First-principles data

formula & symmetry & functional & E_form [eV atom⁻¹] & lab value \\
\hline
L21 GaNbNi2 & - & vdW-DF3-opt2 & -0.35 & - \\
cubic barium titanate & - & rVV10 & -3.35 & BaTiO3 (P4mm): formation enthalpy = -1659.8 kJ/mol, or -3.4405 eV/atom (298 K) \\
cubic Laves phase yttrium dialuminide & - & DFT-r2SCAN & -0.58 & formation enthalpy = -151 kJ/mol (298 K) \\
NaGe3P3 & Pmc21, No. 26 & PBE+D3 & -0.18 & - \\
Th2Se5 & Pbcn, No. 60 & DFT-PBE & -1.54 & - \\
C15 Ir2Sc & - & revTPSS & -0.69 & formation enthalpy = -198.9 kJ/mol (powder, direct synthesis calorimetry) \\
α-As2Te3 & C2/m & r2SCAN+rVV10 & -0.01 & formation enthalpy = -9 kcal/mol (298 K) \\
rock-salt barium sulfide & - & revTPSS & -2.22 & formation enthalpy = -111.2 kcal/mol, or -2.411 eV/atom (291 K) \\